First-principles data

According to PBEsol, an O atom occupying a N lattice site (O_N) (next to 3 In and 1 Sc) in AlScIn2N4 (Pm) (O doping level: 12.5%) has a cell parameter a of 5.904 Å, a b lattice parameter of 3.378 Å, a unit-cell parameter c of 5.917 Å, a mean distance between the dopant and its 4 nearest neighbours of 2.131 Å and a per-atom volume change ΔV/V0 of 1.000 %.
At the PBEsol level, a Fe atom occupying a Zn lattice site (Fe_Zn) in ZnMgO2 (Pmn21) (biaxial ε∥ = +1% on (001) ≡ {100}_tet, doping level 1/8) shows a cell parameter a of 3.301 Å, a b lattice parameter of 5.527 Å, a unit-cell parameter c of 5.457 Å, a mean distance between the dopant and its 4 nearest neighbours of 1.991 Å and a per-atom volume change ΔV/V0 of 0.102 %.
According to PBEsol, Zn substituting for Al (site 1 of 3) in GaAl3Sb4 (R3m) (8.33% Zn) has a cell parameter a of 4.338 Å, a unit-cell parameter c of 42.72 Å, a mean distance between the dopant and its 4 nearest neighbours of 2.608 Å and a per-atom volume change ΔV/V0 of -0.491 %.
At the r2SCAN level, Pb substituting for Ga (6-fold site) in α-Ga4GeO8 (C2/m) (25% Pb) shows a cell parameter a of 12.80 Å, a b lattice parameter of 3.082 Å, a unit-cell parameter c of 9.661 Å, a mean distance between the dopant and its 6 nearest neighbours of 2.306 Å and a per-atom volume change ΔV/V0 of 11.76 %.
According to PBEsol, a Si atom occupying a Ga lattice site (Si_Ga) in AlGa2As3 (Imm2) (1 of 10 replaced) has a cell parameter a of 4.013 Å, a b lattice parameter of 12.09 Å, a unit-cell parameter c of 5.683 Å, a mean distance between the dopant and its 4 nearest neighbours of 2.405 Å and a per-atom volume change ΔV/V0 of -0.105 %.
At the PBEsol level, a Mg atom occupying an Ag lattice site (Mg_Ag) in Ag2KPS4 (I-42m) (Mg doping level: 25%) shows a cell parameter a of 6.554 Å, a unit-cell parameter c of 8.101 Å, a mean distance between the dopant and its 4 nearest neighbours of 2.479 Å and a per-atom volume change ΔV/V0 of -0.622 %.
According to PBE, Si2CGe (Pmm2) has a cell parameter a of 3.469 Å, a b lattice parameter of 3.574 Å and a unit-cell parameter c of 5.108 Å.
As measured, CuInS2 (I-42d) has a = 5.523, c = 11.125 Å (single crystal, powder X-ray diffraction) and a density of 4.75 g/cm³ (chalcopyrite). According to PBE, chalcopyrite CuInS2 (I-42d) has a cell parameter a of 5.578 Å, a unit-cell parameter c of 11.24 Å, a density of 4.606 g/cm^3, an average nearest-neighbor distance of 2.378 Å and a shortest nearest-neighbor distance of 2.331 Å.
According to r2SCAN+D3(BJ), MoW3S8 (Pmm2) has a cell parameter a of 3.169 Å, a b lattice parameter of 12.37 Å and a unit-cell parameter c of 5.490 Å.
Measurements on CuO (tenorite, C2/c) find a density of 6450 kg/m³. According to PBEsol, CuO (P42/mmc) has a cell parameter a of 2.897 Å, a unit-cell parameter c of 5.101 Å, a density of 6.173 g/cm^3, an average nearest-neighbor distance of 1.930 Å and a shortest nearest-neighbor distance of 1.930 Å.
When Os2Lu (P63/mmc) is measured, a = 5.262, c = 8.666 Å (MgZn2 type (C14)). At the r2SCAN level, C14 Laves phase Os2Lu shows a cell parameter a of 5.231 Å, a unit-cell parameter c of 8.768 Å, a density of 17.75 g/cm^3, an average nearest-neighbor distance of 2.738 Å and an average distance from Lu to its 16 nearest neighbors of 3.125 Å.
According to r2SCAN+D3(BJ), a Bi atom occupying a Te lattice site (Bi_Te) (site 1 of 2) in GaIn3Te2Se2 (P3m1) (1 of 8 replaced) has a cell parameter a of 4.080 Å, a unit-cell parameter c of 17.39 Å, a mean distance between the dopant and its 3 nearest neighbours of 2.905 Å and a per-atom volume change ΔV/V0 of -0.362 %.